Q: What does optB88-vdW give for Bi2Ge3O9 (P63/m)?
A: The formation energy per atom is -1.7 eV atom⁻¹.

Q: What does LDA give for Ba8S15Sn4 (Pca21)?
A: The formation energy per atom is -1.5 eV atom⁻¹.

Task: estimate the LDA result for B33 NiZr.
Answer: formation energy per atom -0.5 eV atom⁻¹
In experiments on it, the formation enthalpy is -101 kJ/mol, or -0.523 eV per atom (give or take 0.016, by direct synthesis calorimetry).

Task: estimate the PBE0 result for AuCu3-type LuPd3.
Answer: formation energy per atom -1.1 eV atom⁻¹

Q: What does vdW-DF3-opt2 give for tetragonal cesium superoxide?
A: The formation energy per atom is -1.0 eV atom⁻¹.
In experiments on CsO2 (I4/mmm), the formation enthalpy is -286.2 kJ/mol (single crystal, 298 K).

Q: What does PET-MAD (a learned potential that was trained on r²SCAN), at its own relaxed structure and not DFT's give for pyrite-type ruthenium disulfide?
A: The formation energy per atom is -0.7 eV atom⁻¹.
When RuS2 (Pa-3) is measured, the formation enthalpy is -206 kJ/mol.

Q: What does r2SCAN give for A15 IrTi3?
A: The formation energy per atom is -0.6 eV atom⁻¹.

Task: estimate the PBE result for Ba4Cu3Ge20 (Pm-3n).
Answer: formation energy per atom -0.3 eV atom⁻¹